First-principles data

LDA predicts that Sc3AlO6 (R3) (remark: doubtful) has a me* of 2.49 mₑ.
r2SCAN gives CuZr (Cm) (+3% biaxial strain in the (010) plane, other dimensions held) a theoretical band gap Eg of 0.00 eV.
LDA predicts that ZnSbPO (#129) (3 GPa) has an electronic density of states near the Fermi level (within about 0.2 eV) of 0.089 states/eV per atom.
PET-OMat-S+D3(BJ) (machine-learned potential) gives InGa3Al2As6 (#5) a volume of 23.7 Å³/atom.
B3LYP predicts that KCrS2 (R-3m) (-3.6% biaxial strain in the (0001) plane) has a maximum atom-resolved spin moment of 2.833 μ_B. In experiments on unstrained KCrS2 (R-3m), the ordered moment is 3.04 μB (powder, for Cr, neutron diffraction).
PBEsol gives ordered BaSi1.5Ge0.5 (#44) (-1.5% strain applied along the [010] axis) a lattice constant a of 4.594 Å, a unit cell dimension b of 4.644 Å, a c-axis length of 14.23 Å, a crystal density of 4.721 g/cm^3, an average nearest-neighbor distance ⟨dNN⟩ of 2.679 Å and a shortest center-to-vertex distance in the Si coordination polyhedron of 2.335 Å.
PBE gives ordered Hf0.5Zr0.5GeO4 (#82) (biaxially strained by +1% in the (001) plane) a strain perpendicular to the (001) plane of -0.813 %.
PET-OMAD-S (machine-learned potential) predicts that ordered Ta0.25Nb0.75P (#5) has an isotropic shear modulus μ (Hill approximation) of 97.26 GPa, a Hill Young's modulus EH of 247.9 GPa, a Hill-averaged Poisson ratio of 0.274, a vL (polycrystal) of 6.333 km s⁻¹, a transverse acoustic velocity vT in polycrystalline form of 3.533 km s⁻¹ and a Debye temperature from elastic wave velocities of 469.2 K.
PBEsol gives Li2PdSe2 (#71) a formation energy of -0.77 eV atom⁻¹.
PET-OMat-S (machine-learned potential) gives PtRu5 (#47) a lowest optical phonon frequency at Γ (imaginary shown as negative) of 103.2 cm^-1.
PBEsol predicts that MgZn5O6 (#146) has a theoretical band gap Eg of 1.09 eV.
r2SCAN gives PtCu2Al3 (#42) (1.5 GPa) a volume of 13.9 Å³/atom.
PBEsol predicts that WTiNb2O8 (#6) (+0.5% strain applied along the [001] axis) has a theoretical band gap Eg of 0.00 eV.
PBEsol predicts that strontium manganese trioxide (#221) (remark: not the ground state) has a volume of 10.9 Å³/atom. In the lab, SrMnO3 (P63/mmc) shows a volume of 11.64 Å³/atom (diffraction).
PBEsol predicts that WMoIrPt (#25) has a formation energy of -0.34 eV atom⁻¹.
mBJ gives cubic barium metatitanate a theoretical band gap Eg of 2.76 eV. In the lab, it shows a band gap of 3.41 eV (thermal gap from high-temperature equilibrium conductivity (above 600 C), conductivity minimum vs PO2).
PBE predicts that Co3NiB2 (#42) (-0.75% strain applied along the [010] axis) has a total magnetic moment per atom of 0.45 μB/atom.
PBEsol predicts that an atomically thin sheet of HfSSe (+1.6% uniaxial strain along the shortest lattice vector) (remark: without LO-TO splitting) has an ω_max(Γ) of 306 cm^-1.
r²SCAN+D3(BJ) gives ordered Hf0.6Zr0.4STe (#156) (biaxially strained by +1% in the (0001) plane) a volume of 26.8 Å³/atom.
LDA gives NiPdGeSi (Pm) an average of the 10 shortest interatomic distances from the Ni site of 2.532 Å.
PBEsol gives K2NiF4-type dipotassium manganese tetrafluoride a formation energy of -2.60 eV atom⁻¹.
MACE-MPA-0 (machine-learned potential) predicts that zirconium(IV) silicate (#3) has a volume of 17.2 Å³/atom. In experiments on ZrSiO4 (I41/amd), the volume is 10.90 Å³/atom (diffraction).
PBEsol gives wurtzite cadmium monosulfide (#186) (2 GPa) a lowest optical phonon frequency at Γ (imaginary shown as negative) of 37.71 cm^-1.
r²SCAN0 gives CuPt-ordered InP0.5As0.5 a theoretical minimum direct band gap of 1.693 eV.